DFT results

When K2HgGeSe4 (I-42m, No. 121) is calculated with HISS, the calculated lowest direct bandgap is 2.923 eV.
When a (100) surface slab of CaMgSb2 (~9 Å slab cut parallel to the {100} planes of the tetragonal parent structure) is calculated with HSE06, the calculated lowest direct bandgap is 0.499 eV.
We ran HSE06+D3 on a 2D form of BiSe2 (C2/m, No. 12) (thickness 1 layer) and found that its calculated lowest direct bandgap is 2.096 eV.
When a (100)-oriented surface of Cu2SiSe3 (Imm2, No. 44) (11.7 Å thick film) is calculated with LDA, the calculated lowest direct bandgap is 0.407 eV.
We ran MS-PBEl on the (010) surface of Mg3ZnO4 (Cm) (8.2 Å film) and found that its calculated lowest direct bandgap is 2.888 eV.
When a (100)-oriented surface of GaAlAsSb (Pmm2, No. 25) (18.8 Å thick film) is calculated with HSE06, the calculated lowest direct bandgap is 1.264 eV.
We ran mBEEF on the (010) surface of Fr2Zn2Te3 (C2/m) (11.2 Å film) (remark: doubtful: the cell's symmetry or starting geometry may have kept it from a lower structure) and found that its calculated lowest direct bandgap is 1.828 eV.
When a (110)-oriented surface of Cs2SiH6 (Fm-3m, No. 225) (5.9 Å thick film) is calculated with LDA, the calculated lowest direct bandgap is 1.572 eV.
When a sheet of Bi2In3SbTe9 (Cm) (1 layer) is calculated with HISS+SOC, the calculated lowest direct bandgap is 1.032 eV.
We ran HSE06 on Cs2TlAs (Amm2) and found that its calculated lowest direct bandgap is 0.692 eV.
We ran HSE06 on ordered Li2S0.5Se0.5 (P4/mmm, No. 123) and found that its calculated lowest direct bandgap is 4.009 eV.
We ran PBEsol on a (010)-oriented surface of BiIn3Se6 (P21/m, No. 11) (6.2 Å thick film) and found that its calculated lowest direct bandgap is 0.576 eV.
When a 2D form of ScSiSe3 (R-3, No. 148) (thickness 1 layer) is calculated with HSE06+D3(BJ), the calculated lowest direct bandgap is 2.239 eV and the hole effective mass mh* harmonically averaged over directions is 0.299 m0.
When ordered GeSe0.5Te0.5 (R3m, No. 160) is calculated with MGGAC, the calculated lowest direct bandgap is 1.391 eV.
We ran HSE06 on CaBi2O4 (Fdd2) and found that its calculated lowest direct bandgap is 2.235 eV and its hole effective mass mh* harmonically averaged over directions is 0.595 m0.
We ran vdW-DF-cx on a 2D form of SiSe (Cmc21, No. 36) (thickness 1 layer) and found that its calculated lowest direct bandgap is 1.152 eV.
We ran r2SCAN+D4 on a (010)-oriented surface of MgHgZnTe3 (Cm, No. 8) (8.9 Å thick film) and found that its calculated lowest direct bandgap is 1.968 eV.
When a (110)-oriented surface of BNbO4 (F-43m, No. 216) (8.1 Å thick film) is calculated with HISS+SOC, the calculated lowest direct bandgap is 2.345 eV.
We ran HISS on a 2D form of WTe2 (P-6m2, No. 187) (thickness of 3 layers) and found that its calculated lowest direct bandgap is 1.435 eV and its hole effective mass mh* harmonically averaged over directions is 0.344 m0.
When KZnSb (P-6m2, No. 187) is calculated with GW (G₀W₀@r2SCAN), the calculated lowest direct bandgap is 1.431 eV.
When NaBC (P63/mmc, No. 194) is calculated with HISS, the calculated lowest direct bandgap is 2.350 eV.
We ran HSEsol on CsAcS2 (R-3m, No. 166) and found that its calculated lowest direct bandgap is 3.608 eV.
We ran MS0 on CuIn2PSe2 (I-4m2, No. 119) (remark: doubtful: the gap is so narrow that the bands may be crossed or inverted) and found that its calculated lowest direct bandgap is 0.042 eV.
We ran v2-sregTM on NbGaF6 (Fm-3m, No. 225) and found that its calculated lowest direct bandgap is 3.154 eV.
When a (010)-oriented surface of BaMg2S3 (Immm, No. 71) (7.7 Å thick film) is calculated with WC, the calculated lowest direct bandgap is 1.423 eV.
We ran HSE12 on a (010)-oriented surface of Sc2Zr2O7 (C2/m, No. 12) (13.3 Å thick film) and found that its calculated lowest direct bandgap is 5.990 eV.
We ran HSE06 on a (100)-oriented surface of ordered ZnS0.6Se0.4 (Imm2, No. 44) (3.9 Å thick film) and found that its calculated lowest direct bandgap is 3.774 eV.
We ran HSE06 on the (11-20) surface of BaCaAs2 (P-6m2) (14.2 Å film) and found that its calculated lowest direct bandgap is 0.555 eV.
When a (11-20)-oriented surface of Cd3Hg2SeTe4 (R3m, No. 160) (9.1 Å thick film) is calculated with PBEsol+D3(BJ), the calculated lowest direct bandgap is 1.213 eV.
We ran HSE06 on a (110)-oriented surface of Sr2SnO4 (Cmce, No. 64) (7.8 Å thick film) and found that its calculated lowest direct bandgap is 4.031 eV. In experiments on bulk Sr2SnO4 (Cmce), the optical gap is 4.6 eV (roughly, at an unstated temperature, by optical absorption).
When a (100)-oriented surface of NaAlSe2 (I4/mcm, No. 140) (11.3 Å thick film) is calculated with GW (G₀W₀@r2SCAN), the calculated lowest direct bandgap is 4.390 eV.
We ran vdW-DF2 on a (11-20)-oriented surface of Cd4ZnSTe4 (R3m, No. 160) (4.4 Å thick film) and found that its calculated lowest direct bandgap is 1.748 eV.